Computed values

* AgSnF7 (space group P-1): HSE06 calculated bandgap 3.21 eV
* ThNF (space group Pnma): TASK calculated bandgap 3.39 eV; vs experimental value: ThNF (R-3m): band gap 3.0 eV (approximate experimental value)